Computed values

ZrTiPd₂Si₄ (space group Pm) was studied in r2SCAN meta-GGA, where its cell length a equals 4.845 angstrom, its b lattice parameter equals 3.709 angstrom, its lattice parameter c equals 6.972 angstrom, its volumetric mass density equals 6.153 g/cm³, its nearest-neighbor distance averaged over all atoms equals 2.473 angstrom and its β (conventional cell) equals 90.27 °. Fe₄Co₅ (space group I4/mmm) was studied in MEAM (force field), where its V/N equals 11 Å^3/atom. C2H5Cl (space group P21/c) (at 2 GPa) was studied in HSE06+D3(BJ), where its lowest optical-branch frequency at the BZ center (negative for an imaginary mode) equals 39.99 cm⁻¹. L12 TiPd₃ was studied in SevenNet-l3i5 (machine-learned potential), where its lowest optical-branch frequency at the BZ center (negative for an imaginary mode) equals 48.83 cm⁻¹. Within GW (G0W0 from HSE06), SrCF (space group C2/m) is found to have a calculated E_gap of 6.6 eV. Within WC, CdBi2O6 (space group P-31m) is found to have a calculated E_gap of 0.0 eV. Within r2SCAN meta-GGA, CaY₃Al₈ (space group R3m) (biaxially strained by -2% in the (0001) plane) is found to have a V/N of 20 Å^3/atom. Mn3B4 (space group Immm) (-0.8% biaxial strain in the (100) plane) was studied in r2SCAN-L, where its calculated E_gap equals 0.0 eV. Experimentally, unstrained Mn3B4 (Immm) has a band gap of 0 eV (metallic, no gap). CoPdCu4Zn6 (space group I4/mmm) was studied in PBEsol+DMFT, where its maximum long-time d-shell magnetic moment in the paramagnetic phase equals 0.313 μ_B, its largest instantaneous d-shell magnetic moment equals 1.352 μ_B and its quasiparticle mass enhancement equals 1.250. FeMg₅Cd (space group Ama2) was studied in SevenNet-l3i5 (machine-learned potential) (remark: not the ground state), where its bulk modulus B equals 43 GPa. Nb₃WMo₃ (space group Fmm2) (uniaxial [010] strain of -2.25%) was studied in r2SCAN meta-GGA, where its N(E) within ~0.2 eV of EF equals 0.570 states/eV per atom, its energy difference ΔE with respect to the unstrained lattice equals 6.148 meV/atom and its uniaxial tensile stress (negative in compression) equals -5.356 GPa. InSnBi (space group Cm) was studied in PET-OMat-S (machine-learned potential), where its shear modulus (VRH average) equals 12.00 GPa, its Hill-averaged Young's modulus equals 30.76 GPa, its ν_VRH equals 0.281, its isotropic aggregate VP equals 2.332 km s⁻¹, its polycrystalline transverse sound velocity equals 1.286 km s⁻¹ and its elastic Debye temperature θD equals 132.0 K. Within MACE-MPA-0 (machine-learned potential), ZnS (space group P6₃mc) is found to have a V/N of 20 Å^3/atom. When ZnS (10-layer polytype, P63mc) is measured, the volume is 19.76 Å³/atom (diffraction). Cd₂Be₃Te₅ (space group I4̄m2) was studied in r2SCANh, where its calculated E_gap equals 2.7 eV. Within r2SCAN+rVV10, Ti₈FeCo₃In₄ (space group P1) (at p = 8 GPa) is found to have a V/N of 16 Å^3/atom. Within DFT (PBEsol), Co₃BSn (space group Pm3̄m) (+0.75% [001]/[110] shear strain) is found to have a N(E) within ~0.2 eV of EF of 0.670 states/eV per atom, an energy difference ΔE with respect to the unstrained lattice of 0.136 meV/atom and a shear stress of 0.529 GPa.